Cs2TiBrI5 [I4mm] by PET-OMAD-S (machine-learned potential) -> G_Hill 6.61 GPa, Young's modulus E in the Hill approximation 16.83 GPa, C11 23.22 GPa, C12 5.00 GPa, C13 9.14 GPa, C33 18.06 GPa
AlFe₂W [I4/mmm] by EAM (force field) (remark: doubtful) -> G_Hill 63.07 GPa, Young's modulus E in the Hill approximation 168.6 GPa, highest Gamma-point phonon wavenumber of the calculated cell 318.8 cm⁻¹, isotropic Poisson ratio (VRH) 0.337, longitudinal sound velocity vl (polycrystalline) 5.094 km/s, polycrystalline transverse sound velocity 2.527 km/s
Al₂AsGaP₂ [Cm] by GFN1-xTB (tight binding) -> G_Hill 35.45 GPa, Young's modulus E in the Hill approximation 90.55 GPa
t-tellurium by DFT (LDA) -> G_Hill 25.10 GPa, Young's modulus E in the Hill approximation 62.24 GPa, C11 59.65 GPa, C12 15.15 GPa, C13 35.79 GPa, C33 89.34 GPa [measured: shear modulus = 15.5 GPa (trigonal, polycrystal, 293 K), Young's modulus = 41 GPa, C11 = 32.7 GPa (trigonal, single crystal), C12 = 8.6 GPa (trigonal, single crystal), C13 = 25.7 GPa (single crystal), C33 = 71 GPa (single crystal)]